Simulation summary

PET-MAD-S 1.6+D3(BJ) (machine-learned potential) gives In3Ga2As2P3 (R3m) a c44 of 29.74 GPa, a Poisson's ratio (Hill) of 0.286, a Vickers hardness predicted by an empirical model of 5.011 GPa, a polycrystalline P-wave velocity of 4.715 km/s, a transverse sound velocity vt of the polycrystalline aggregate of 2.579 km/s and a θD from the mean sound velocity of 296.1 K.
DD-r²SCANH gives cubic antiperovskite Mg3NSb (at 15 gigapascals) a calculated direct band gap of 1.561 eV. Measurements on Mg3NSb (Pm-3m) find a smallest direct gap of 1.3 eV (film, 295 K, optical absorption onset).
rMS-RPBEl predicts that SnGe4Si (No. 44) (remark: doubtful: the gap is so narrow that the bands may be crossed or inverted) has a calculated electronic band gap of 0.02 eV.
SevenNet-0 (machine-learned potential) gives AlNbO4 (F-43m) an incompressibility of 88 GPa.
PET-OMat-S (machine-learned potential) predicts that LiMgHgSb (No. 216) has a polycrystalline P-wave velocity of 3.073 km/s, a transverse sound velocity vt of the polycrystalline aggregate of 1.517 km/s and a θD from the mean sound velocity of 180.5 K.
r²SCAN gives CaCu4Bi2 (No. 166) a density of electronic states g(E) within roughly 0.2 eV on either side of the Fermi level of 0.291 states/eV per atom.
PET-OMAD-S (machine-learned potential) predicts that Al3PAs2 (No. 44) has a cell volume per atom of 22.0 A^3/atom.
GGA-PBEsol gives CsCu4P3 (No. 166) (remark: without LO-TO splitting) a highest phonon wavenumber at q = 0 (without LO–TO splitting) of 339 cm⁻¹.